Calculated properties

WC predicts that β-cristobalite SiO₂ (I-42d) has an average volume per atom of 13.8 Å^3/atom. In the lab, SiO2 (P3221) shows a volume of 12.58 Å³/atom (298 K, diffraction). GGA-PBEsol gives Ga₂S₂Te (I4₁md) an average volume per atom of 25.5 Å^3/atom. r²SCAN gives Sc2O (I41/amd) an average volume per atom of 15.5 Å^3/atom. PET-MAD-S 1.6 (machine-learned potential) predicts that Ag3In2Sn2 (C2/m) has an average volume per atom of 23.1 Å^3/atom. PET-OMat-S (machine-learned potential) predicts that SrCa5Zn4 (P4/mmm) has an average volume per atom of 29.4 Å^3/atom. r²SCAN+rVV10 gives Sc₂ZrCo₃ (P4/mmm) an average volume per atom of 15.7 Å^3/atom. PET-OMat-S (machine-learned potential) gives HfFe₄Ni (F-43m) an average volume per atom of 12.7 Å^3/atom. r²SCAN+rVV10 predicts that MgScS₂ (R-3m) has an average volume per atom of 17.5 Å^3/atom. PET-OMat-S (machine-learned potential) gives Cu₈In (I4/mmm) an average volume per atom of 12.9 Å^3/atom. SevenNet-0 (machine-learned potential) predicts that TiAuIn (Cmcm) has an average volume per atom of 18.5 Å^3/atom. PET-OMAD-S (machine-learned potential) predicts that W5Mo4 (C2/m) has an average volume per atom of 15.5 Å^3/atom. PET-MAD-S 1.6 (machine-learned potential) gives Cu₂AlBSe₄ (I-4) an average volume per atom of 19.2 Å^3/atom. vdW-DF2 predicts that In₂TeSe (P6₃mc) has an average volume per atom of 37.8 Å^3/atom. EAM (force field) gives Pt₂Pd₃Cu (P4/mmm) an average volume per atom of 14.3 Å^3/atom. MACE-MPA-0 (machine-learned potential) gives PdNiSb (F-43m) an average volume per atom of 17.7 Å^3/atom. rVV10 gives Lu₂PbCl₂ (R-3m) an average volume per atom of 27.7 Å^3/atom.